First-principles data

According to r²SCAN, Cu2HgS2 in Amm2 has a theoretical min. direct gap of 0.90 eV.
According to r2SCAN+rVV10, Cs2AgTaS4 in P-1 has an E_f of -1.25 eV per atom.
According to r²SCAN, TaCoSi in Cmcm (no spin) has a K0 of 262 GPa.
At the PBEsol level, CsCl-type CsI in Pm-3m shows a volume of 45.8 Å³ per atom. In experiments on CsI (Pm-3m), the volume is 47.62 Å³/atom (diffraction).
According to derived from G0W0 with the Bethe-Salpeter equation (from r2SCAN), ScHBrCl in P63mc has a theoretical distance of the optical gap E_opt from 4.4 eV of 0.26 eV.
At the r2SCAN+rVV10 level, CsLiMn2As2 in P4/nmm shows a theoretical band gap of 0.97 eV.
At the HSE06 level, BaKLi₄Sb₃ in P4/mmm shows a theoretical band gap of 0.70 eV.
According to r2SCAN+rVV10, TlPbF3 in R-3c has a volume of 20.1 Å³ per atom.
According to PBE, BCaPt₃ in P4mm has an E_f of -0.70 eV per atom.
At the PBE level, LuO₆Y₃ in R3̄ shows a net magnetization of 0.00 μ_B/atom.
At the DD-r2SCANH with spin-orbit coupling level, alpha-BBO (B₂BaO₄) shows a bandgap difference (lowest direct − fundamental, DD-r2SCANH) of 0.07 eV.
At the PBE level, Heusler Ru2TaGa in Fm-3m shows an elastic shear modulus of 120 GPa and an E-modulus of 310 GPa.